Calculated properties

r²SCAN+D3 gives Ti5Si3 (P63/mcm) a lattice constant a of 7.403 Å and a lattice constant c of 5.069 Å. Measurements on Ti5Si3 (P63/mcm) find a = 7.465 Å (hexagonal).
BLYP gives half-Heusler HfPtSn a lattice constant a of 6.479 Å. Measurements on it find a = 6.31 Å (diffraction).